According to PBEsol, orthorhombic Ge2N2O in Cmc21 has a volume per atom of 13.9 Å3/atom. When it is measured, the volume is 13.68 Å³/atom (diffraction).
At the PET-OMat-S+D3(BJ) (machine-learned potential) level, Hg3Ga3Te2SeI3 in P31m shows a ΔEf of -0.42 eV per atom.
At the HSE06+D3(BJ) level, trigonal TiPt2S2Se4 in P3m1 (remark: without LO-TO splitting) shows an ω_max(Γ) of 354 cm⁻¹.
According to r2SCAN, tetragonal BeAg2GeS4 in I-42m (cell parameters taken from BeAg2SnS4) has a lowest Γ-point phonon frequency excluding acoustic modes (imaginary reported as negative) of 47.54 cm⁻¹.
According to rev-vdW-DF2, triclinic BeCu2SnSeS3 in P1 has a volume per atom of 19.3 Å3/atom.
At the r²SCAN+rVV10 level, triclinic CuSnF6 in P-1 (uniaxial strain ε = -3% along [010]) shows a magnetic moment of 0.12 Bohr magnetons per atom.
At the AM05 level, trigonal SrLaPt2Ga2 in P-3m1 shows an average DOS within approximately ±0.2 eV of the Fermi level of 0.600 states/eV per atom.
At the HSE06 level, tetragonal MgZr2Sn in P4/mmm (remark: doubtful: it includes the strain energy of another functional's geometry) shows a ΔEf of -0.34 eV per atom.
According to GLLB-SC, hexagonal Mg3BN3 in P63/mmc (-3% (0001) biaxial strain, out-of-plane dimension fixed) has a theoretical minimum direct band gap of 3.759 eV.
According to r2SCAN, monoclinic AlInGa4P2Sb4 in Cm has a density of 4.969 g/cm3, a ⟨dNN⟩ of 2.524 Å, a lattice constant a of 22.12 Å, a lattice constant b of 4.232 Å, a c-axis length of 7.340 Å and an angle between the a and c axes of the conventional cell of 109.4 deg.
At the r2SCAN level, monoclinic ordered Mg0.25Hg0.75S0.25Se0.5Te0.25 in Cm (under biaxial strain of -1.2% in the (100) plane) shows a theoretical minimum direct band gap of 0.425 eV.
At the PBEsol level, trigonal Cd3Zn3S5Se in P3m1 shows a lowest Γ-point phonon frequency excluding acoustic modes (imaginary reported as negative) of 28.70 cm⁻¹.
According to PBEsol, tetragonal ordered LiBeP0.5As0.5 in P4mm has an electron band mass of 0.31 m₀.
According to rVV10, rhombohedral ZrO2 in R-3m has a lowest Γ-point phonon frequency excluding acoustic modes (imaginary reported as negative) of 110.5 cm⁻¹.
At the LDA level, tetragonal MgRh2Al in P4/mmm shows a ΔEf of -0.83 eV per atom.
According to LDA, cubic Au3VTe4 in P-43m has a volume per atom of 28.1 Å3/atom.
According to PBEsol, monoclinic ordered CdS0.25Te0.75 in C2/m has an average DOS within approximately ±0.2 eV of the Fermi level of 0.350 states/eV per atom.
According to PBEsol, tetragonal FePtCoNi5 in P4/mmm has a volume per atom of 11.2 Å3/atom.
At the r²SCAN+SOC level, Ir4Pt in I4/m shows a volume per atom of 14.4 Å3/atom.
At the HSE06 level, orthorhombic K4Br2IClF4 in Amm2 (remark: doubtful: it includes the strain energy of another functional's geometry) shows a ΔEf of -1.88 eV per atom.
According to HSE06+D3, AuS in C2/m has a shortest bond length from Au to its first coordination sphere of 2.292 Å and a longest center-to-vertex distance in the Au coordination polyhedron of 2.353 Å.
According to r2SCAN, SrCuAgGeSSe3 in P1 has a volume per atom of 23.8 Å3/atom.
At the r²SCAN+SOC level, tetragonal Nb3Ru4Al in I4/mmm shows a ΔEf of -0.49 eV per atom.
At the LDA level, Ca4YScS6 in C2/m (on the lattice of Ca4YScSe6) shows an average DOS within approximately ±0.4 eV of the Fermi level of 0.432 states/eV per atom.